DFT results

At the GGA-PBE level, BiAlO3 in R3m (at 7.5 GPa) shows an average volume per atom of 11 Å^3/atom.

According to GGA-PBEsol, MnS in P63/mmc, hexagonal (at 10 gigapascals) has an electronic DOS in a window of about ±0.2 eV centered on the Fermi energy of 0.432 states/eV per atom and a highest spin magnetic moment among all atomic sites of 2.189 Bohr magnetons. In experiments on MnS (α, Fm-3m) at ambient pressure, the ordered moment is 5 μB (for Mn, low temperature, neutron diffraction).

According to RPBE, HfZr3Ti2N6 in Cm, monoclinic (-1% isotropic strain within the (001) plane) has an electronic DOS in a window of about ±0.4 eV centered on the Fermi energy of 0.367 states/eV per atom.

According to GGA-PBEsol, MgZn3O4 in P3m1 (-1% uniaxial strain along [0001]) has a ΔE vs. the undeformed cell of 0.512 meV per atom and a σ_uniaxial (tensile > 0) of -1.267 GPa.

At the EAM (force field) level, Pt3Au in Pm-3m, cubic shows a bulk modulus B0 of 251 GPa.

At the GGA-PBEsol level, LaPd2Ge3 in P6/mmm, hexagonal shows an average volume per atom of 19 Å^3/atom.

At the GGA-PBE level, TiAlC2 in P4/mmm, tetragonal shows a heat of formation of -0.1 eV atom⁻¹.

At the GGA-PBE level, K3Sb in P63/mmc, hexagonal shows a density of 2.247 g/cm^3, a mean distance to the closest neighbouring atom of 3.568 Å, a unit cell dimension a of 6.125 Å, a c of 10.88 Å and an average distance from the Sb site to its 11 nearest neighbors of 3.793 Å. In experiments on it, the density is 2.35 g/cm³ (hexagonal, calculated density) and a = 6.04 Å (hP8).

According to GGA-PBE, ordered Ge0.3Si0.7 in Imm2, orthorhombic (-1.5% isotropic strain within the (001) plane) has a directionally averaged hole effective mass (harmonic mean) of 0.174 m_0, a ΔE vs. the undeformed cell of 4.782 meV per atom and a mean biaxial stress (tension positive) of -2.411 GPa.

At the GGA-PBE level, AuIn4 in Ccce, orthorhombic ((001) plane strained biaxially by +1.5%, remaining dimensions unchanged) shows a computed electronic band gap of 0.0 eV.

According to LDA, VHfSSe3 in P3m1, trigonal (remark: doubtful: it includes the strain energy of another functional's geometry) has a heat of formation of -1.1 eV atom⁻¹.

At the GFN1-xTB (tight binding) level, InGaAlP3 in P3m1, trigonal (-1.5% uniaxial deformation along [1-100]) shows an average volume per atom of 23 Å^3/atom.

At the PBE+D3(BJ) level, tetragonal BiOI in P4/nmm shows a computed electronic band gap of 1.6 eV. Measurements on it find a band gap of 1.89 eV (298 K, indirect, optical absorption).

According to GGA-PBE, EuCaMn4P4 in P2/m, monoclinic (-0.8% isotropic strain within the (001) plane) has a largest Ca–ligand distance in the first coordination shell of 2.908 Å and a strain along the (001) plane normal of 0.471 %.

At the r²SCAN level, CdO in P63mc, hexagonal shows a bulk modulus B0 of 108 GPa. As measured, CdO (Fm-3m) has a bulk modulus of 150 GPa (powder, high-pressure X-ray diffraction).

At the GGA-PBE level, Au4PbBi in F-43m, cubic ((001) plane strained biaxially by +1.6%, remaining dimensions unchanged) shows a mean distance to the closest neighbouring atom of 3.054 Å, a distance from gold to the closest atom in its first coordination shell of 2.893 Å and a largest Au–ligand distance in the first coordination shell of 2.918 Å.

According to r2SCAN+rVV10, PtSb2 in P-3m1, trigonal has an average volume per atom of 24 Å^3/atom. In the lab, PtSb2 (Pa-3) shows a volume of 22.28 Å³/atom (diffraction).

According to GGA-PBEsol, Mn2CoFeGe2 in P-6m2, hexagonal has a density of 8.697 g/cm^3, a mean distance to the closest neighbouring atom of 2.377 Å, a unit cell dimension a of 4.040 Å, a c of 4.996 Å and an average distance from the Fe site to its 11 nearest neighbors of 2.529 Å.

According to GGA-PBEsol, wurtzite GaN in P63mc, hexagonal has a me* of 0.15 m_0. In the lab, it shows an electron mass of 0.22 m_e (300 K, experimental literature value).

At the LDA level, RbKH4N2 in Pm, monoclinic (-0.75% uniaxial deformation along [100]) shows a directionally averaged hole effective mass (harmonic mean) of 1.403 m_0, a ΔE vs. the undeformed cell of 0.104 meV per atom and a σ_uniaxial (tensile > 0) of -0.224 GPa.

According to LDA, Cd2LaTaN4 in I-4m2, tetragonal (at 12 gigapascals) has an electronic DOS in a window of about ±0.2 eV centered on the Fermi energy of 0.075 states/eV per atom.

At the WC level, ordered Cd0.5Hg0.5Te in P3m1, trigonal (remark: doubtful: it includes the strain energy of another functional's geometry) shows a heat of formation of -0.2 eV atom⁻¹.

At the PET-OMAD-S (machine-learned potential) level, TlH in Fm-3m shows an average volume per atom of 17 Å^3/atom.

At the EAM (force field) level, FeCo3 in Pmm2, orthorhombic (-1% isotropic strain within the (010) plane) shows a ΔE vs. the undeformed cell of 2.237 meV per atom and a mean biaxial stress (tension positive) of -3.524 GPa.